{"compound": "Zn4InGaO7", "space_group": "P63/mmc", "system": "-2.4% biaxial strain in the (0001) plane", "method": "MACE-MPA-0 (machine-learned potential)", "ΔE vs. the undeformed cell [meV/atom]": 11.26, "mean in-plane stress σ_∥ (positive = tensile) [GPa]": -6.374}
{"compound": "CaZrSn2O7", "space_group": "C2", "method": "MACE-MPA-0 (machine-learned potential)", "remark": "without LO-TO splitting", "ω_max(Γ) [cm^-1]": 771}
{"compound": "Al2B3N4Sb", "space_group": "Imm2", "method": "PET-OMAD-S (machine-learned potential)", "remark": "without LO-TO splitting", "ω_max(Γ) [cm^-1]": 976}
{"compound": "marcasite-type RuN2", "method": "TM", "average volume per atom [A^3/atom]": 9.0}
{"compound": "B27 FeB", "method": "r2SCAN meta-GGA", "crystal density [g/cc]": 6.793, "mean nearest-neighbour distance [Å]": 1.956, "unit-cell edge length a [Å]": 5.484, "b [Å]": 2.919, "lattice constant c [Å]": 4.072, "Fe-site bond length averaged over the 7 nearest neighbours [Å]": 2.165, "lab value": "density = 6.75 g/cm³, a = 5.51, b = 2.95, c = 4.06 Å (powder, room-temperature XRD, on the paper's own axes)"}
{"compound": "W8Pd", "space_group": "I4/mmm", "method": "DFT (PBEsol)", "near-Fermi-level density of states (DOS, window half-width ≈ 0.2 eV) [states/eV per atom]": 0.838, "VRH shear modulus G [GPa]": 99.53, "Young's modulus (Voigt–Reuss–Hill average) [GPa]": 268.9, "stiffness matrix element C11 [GPa]": 397.0, "stiffness matrix element C12 [GPa]": 262.1, "stiffness matrix element C13 [GPa]": 232.7}
{"compound": "MgPb2SnTe3S", "space_group": "Pm", "method": "PET-OMat-S (machine-learned potential)", "Θ_D (elastic) [K]": 163.0}
{"compound": "LaY2NO2", "space_group": "P-3m1", "system": "on the lattice of LaSc2NO2", "method": "r2SCAN meta-GGA", "remark": "doubtful: the average over energy may be far from the value at the Fermi level itself, and can even change the other way", "near-Fermi-level density of states (DOS, window half-width ≈ 0.2 eV) [states/eV per atom]": 0.211}
{"compound": "ordered In0.25Ga0.625Al0.125P", "space_group": "P3m1", "method": "HISS+SOC", "calculated direct band gap [eV]": 1.845}
{"compound": "Ti2Ru3RhAl2", "space_group": "P4/mmm", "method": "DFT (PBEsol)", "electrical resistivity at 300 K [μΩ·cm]": 8.9}
{"compound": "LaPdZn2", "space_group": "R3m", "method": "DFT (PBEsol)", "E_f [eV per atom]": -0.49}
{"compound": "Na2PbGeTeSe3", "space_group": "Cm", "method": "r2SCAN+rVV10", "average volume per atom [A^3/atom]": 26.3}
{"compound": "LiZnP", "space_group": "F-43m", "system": "at 6 GPa", "method": "HSE06 hybrid DFT", "calculated direct band gap [eV]": 2.977}
{"compound": "Ca2NiPt3", "space_group": "R-3m", "method": "r2SCAN meta-GGA", "E_f [eV per atom]": -0.87}
{"compound": "AlTe", "space_group": "R-3m", "system": "+1.5% biaxial strain in the (0001) plane, other dimensions held", "method": "GW (G0W0 from PBEsol)", "calculated direct band gap [eV]": 2.089}
{"compound": "Ca2BiI", "space_group": "R-3m", "method": "r2SCAN meta-GGA", "hole eff. mass (directional harmonic avg.) [m₀]": 0.433}